Computed values

| compound | space group | system | measured | method | remark | ω_max(Γ) [cm-1] |
|---|---|---|---|---|---|---|
| WTiV2O8 | Pm | - | - | SevenNet-0 (machine-learned potential) | without LO-TO splitting | 708 |
| NaCl-type YTe | - | - | - | LAK | without LO-TO splitting | 162 |
| InGaO3 | R-3 | - | - | DFT (PBE) | without LO-TO splitting | 610 |
| SrSnHf2O6 | Pmm2 | - | - | MACE-MPA-0 (machine-learned potential) | without LO-TO splitting | 768 |
| TiO2 | Fd-3m | biaxially strained by -1.5% in the (110) plane | unstrained TiO2 (rutile, P42/mnm): highest zone-centre phonon = 826 cm⁻¹ (Raman-active B2g mode) | DFT (PBEsol) | without LO-TO splitting | 1004 |
| Bi2O2Se | I4/mmm | -1.5% uniaxial strain along [001] | - | PET-OMat-S (machine-learned potential) | without LO-TO splitting | 412 |
| NiNb2O6 | P-1 | - | NiNb2O6 (columbite, orthorhombic, Pbcn): highest zone-centre phonon = 882 cm⁻¹ (powder, 300 K, micro-Raman) | PET-OMat-S (machine-learned potential) | without LO-TO splitting | 938 |
| Cu2ZnGeTe4 | I-42m | +3% uniaxial deformation along [001], cell otherwise fixed | - | DFT (PBEsol) | without LO-TO splitting | 213 |
| Nb2CuAl | Pmmm | +2% biaxial strain in the (001) plane, other dimensions held | - | PET-MAD-S 1.6 (machine-learned potential) | without LO-TO splitting | 323 |
| cubic GaP | - | - | highest zone-centre phonon = 364.8 cm⁻¹ (far-infrared ellipsometry) | vdW-DF-cx | without LO-TO splitting | 352 |
| B2 CoGa | - | ε_[111] = -1.6%, uniaxial | - | PET-MAD-S 1.6 (machine-learned potential) | without LO-TO splitting | 267 |
| InGaAsSb | P3m1 | +4.5% shear strain between [0001] and [1-100] | - | CHGNet 0.3.0 (machine-learned potential) | without LO-TO splitting | 155 |
| Cu2O | Pn-3m | ε_[001] = +0.75%, uniaxial | unstrained Cu2O (cuprite, Pn-3m): highest zone-centre phonon = 605 cm⁻¹ (single crystal, infrared reflectance with Kramers-Kronig transformation) | MACE-MPA-0+D3(BJ) (machine-learned potential) | without LO-TO splitting | 634 |
| CsCl-type TiRu | - | pressure: 3 GPa | - | DFT (PBE) | without LO-TO splitting | 226 |
| Ti2ZrMoS8 | C2/m | - | - | GFN1-xTB (tight binding) | without LO-TO splitting | 338 |
| Li2H2AsCl | Pmm2 | - | - | PET-OMat-S (machine-learned potential) | without LO-TO splitting | 2139 |
| RhPt | R-3m | applied [1-100]–[11-20] shear of +2.4% | - | DFT (PBEsol) | without LO-TO splitting | 232 |
| CeO2 | P42/mnm | - | CeO2 (cubic fluorite, Fm-3m): highest zone-centre phonon = 464 cm⁻¹ (ceramic, 300 K, Raman scattering) | DFT (PBE) | without LO-TO splitting | 617 |
| In2O | Pn-3m | - | - | DFT (PBE) | without LO-TO splitting | 256 |
| MgLi2 | Fd-3m | - | - | rVV10 | without LO-TO splitting | 499 |
| MoTi2NbN4 | P2/m | - | - | PET-MAD-S 1.6 (machine-learned potential) | without LO-TO splitting | 599 |
| ordered K2Te0.75Se0.25 | Pm-3m | - | - | DFT (PBE) | without LO-TO splitting | 140 |
| Mg4GeBr4 | P-43m | - | - | PBE+D3(BJ) | doubtful; without LO-TO splitting | 250 |
| Ir3NiSi8 | Pmmm | - | - | MACE-MPA-0 (machine-learned potential) | without LO-TO splitting | 363 |